- Pb15TiO17 (space group Pmm2): r2SCAN+rVV10 rms displacement at 298 K (O, a) 0.093 Å, rms displacement at 298 K (O, b) 0.095 Å, rms displacement at 298 K (O, c) 0.143 Å
- Cu2Mn3TiS8 (space group R-3m): r2SCAN+SOC magnetic anisotropy constant -0.032 MJ/m³, magnetic anisotropy energy -0.016 meV per magnetic atom
- CrSb₂ (space group P1̄, no. 2): r²SCAN volume 25.4 Å³/atom [expt.: CrSb2 (Pnnm): volume 22.59 Å³/atom (diffraction)]
- Mg3CoPd2In3 (space group P-62m): r2SCAN+SOC magnetic anisotropy constant 0.070 MJ/m³, magnetic anisotropy energy 0.072 meV per magnetic atom
- MoN–AlGaAs₂(110) interface: r²SCAN interface energy 0.20 J/m²
- Hf4CoAuP2 (space group Pm): r²SCAN quadrupole coupling size (Au) 373 MHz, highest NQR line (Au) 212 MHz
- Au₄CaMg₃ (space group P4/mmm, no. 123): r²SCAN quadrupole coupling size (Au) 64.4 MHz, highest NQR line (Au) 32.5 MHz
- Cmcm ZrSi2(010) on R-3m BaGeF6(10-10): r2SCAN+rVV10 interface dipole 1.29 eV
- Ca5Au2Cd (space group I4/mcm): r²SCAN field gradient Vzz (Au) -10.7 ×10²¹ V/m², field gradient's asymmetry (Au) 0.07, quadrupole coupling size (Au) 141 MHz, highest NQR line (Au) 70.7 MHz
- Au₂DySi₂ (space group I4/mmm, no. 139), 197Au nuclear gamma resonance (NGR) spectrum: r²SCAN quadrupole splitting (Au) -1.28 mm/s, field gradient Vzz (Au) -12.1 ×10²¹ V/m², field gradient's asymmetry (Au) 0.00
- R-Nb2O5 (space group C2/m), Ta on Nb's site, in the growth that favours it most: r2SCAN with HSE06 band edges formation energy with Fermi level at valence band top (charge +4) -2.32 eV, formation energy with Fermi level at valence band top (charge +3) -2.66 eV, formation energy with Fermi level at valence band top (charge 0) 0.10 eV
- Cu₂V₃ (space group I4/mmm, no. 139): r2SCAN+SOC magnetic anisotropy constant 0.014 MJ/m³, magnetic anisotropy energy 0.0029 meV per magnetic atom
- Ba₃Ir₂Sn₄ (space group C2/m, no. 12): r²SCAN field gradient Vzz (Ir) 10.9 ×10²¹ V/m², field gradient's asymmetry (Ir) 0.05, quadrupole coupling size (Ir) 215 MHz, highest NQR line (Ir) 107 MHz
- HfSeSi (space group P4/nmm, no. 129), valence-band holes: HSE06+SOC Seebeck coefficient at 600 K (doping 1e+18 per cm³) -4 μV/K, Seebeck coefficient at 600 K (doping 1e+19 per cm³) -4 μV/K, Seebeck coefficient at 600 K (doping 1e+21 per cm³) 3 μV/K
- MgNbO₆Ta (space group P2₁2₁2, no. 18): r²SCAN rms displacement along one axis at 0 K (Mg) 0.051 Å, rms displacement along one axis at 0 K (Ta) 0.027 Å, rms displacement along one axis at 0 K (Nb) 0.032 Å, rms displacement along one axis at 0 K (O) 0.053 Å
- Na4CuAuP2 (space group C2/m), 197Au Mössbauer spectrum: r²SCAN quadrupole splitting (Au) -5.96 mm/s, field gradient Vzz (Au) -55.2 ×10²¹ V/m², field gradient's asymmetry (Au) 0.33
- O₇Ti₂V₂ (space group C2/m, no. 12): r2SCAN+SOC magnetic anisotropy constant 0.12 MJ/m³, magnetic anisotropy energy 0.049 meV per magnetic atom
- BaGeZn (space group P6₃/mmc, no. 194), valence-band holes: HSE06+SOC Seebeck coefficient at 600 K (doping 1e+20 per cm³) 2 μV/K
- TiTe₂/PbI₂ monolayer contact: r2SCAN+rVV10 with HSE06 band edges (remark: this method failed a lab check: a barrier's change between two contacts, against spectra) electron barrier 0.658 eV
- Au₂Ca₃Ge₄Pd₂ (space group Immm, no. 71): r²SCAN quadrupole coupling size (Au) 461 MHz, highest NQR line (Au) 234 MHz
- HgNaSb (space group P6₃mc, no. 186): r2SCAN+rVV10 field gradient Vzz (Hg) 6.71 ×10²¹ V/m², field gradient's asymmetry (Hg) 0.00
- RbKUS4 (space group Cmcm): r2SCAN+rVV10 shifted to the HSE06 gap direct absorption at 589 nm 24 per μm
- Au₂Ca₂Sn (space group Immm, no. 71): r²SCAN quadrupole coupling size (Au) 476 MHz, highest NQR line (Au) 239 MHz
- AuF₆Ir (space group P1̄, no. 2): r²SCAN sizes of spin moments (with spin-orbit coupling, Ir) 0.37 μB, net spin moment (with spin-orbit coupling) 1.47 μB per formula unit
- Ca2Pt4Ga3Sn (space group P-4m2): r²SCAN bulk over shear modulus 3.38
- wolframite-type GaO₄Ta, W at the Ta position (WTa), at the defect's most favorable μ limit: r2SCAN with HSE06 band edges formation energy with Fermi level in mid gap -0.67 eV
- Ag₂Ga₂SSe₃ (space group C2, no. 5): r²SCAN rms displacement at 298 K (Ag, a) 0.176 Å, rms displacement at 298 K (Ag, b) 0.163 Å, rms displacement at 298 K (Ag, c) 0.186 Å, rms displacement at 298 K (Ga, a) 0.108 Å, rms displacement at 298 K (Ga, b) 0.111 Å, rms displacement at 298 K (Ga, c) 0.113 Å
- AgAuPt (space group C2/m, no. 12): r²SCAN field gradient Vzz (Pt) 2.67 ×10²¹ V/m², field gradient's asymmetry (Pt) 0.89, field gradient Vzz (Au) 2.52 ×10²¹ V/m², field gradient's asymmetry (Au) 0.44
- Al₂GaO₁₂P₃ (space group C2, no. 5), CB electrons: r2SCAN+SOC Seebeck coefficient at 900 K (doping 1e+21 per cm³) -44 μV/K
- CoIr₉Ti₂ (space group P4/mmm, no. 123): r2SCAN+SOC orbital moments (spins along c, Co) 0.082 μB, orbital moments (spins along a, Co) 0.088 μB
- Ag₅AuLa₆ (space group Cmmm, no. 65): r²SCAN field gradient Vzz (Au) 1.47 ×10²¹ V/m², field gradient's asymmetry (Au) 0.27, quadrupole coupling size (Au) 19.5 MHz, highest NQR line (Au) 9.85 MHz
- Ga₅Ir₂La (space group Immm, no. 71): r²SCAN field gradient Vzz (Ir) -7.43 ×10²¹ V/m², field gradient's asymmetry (Ir) 0.09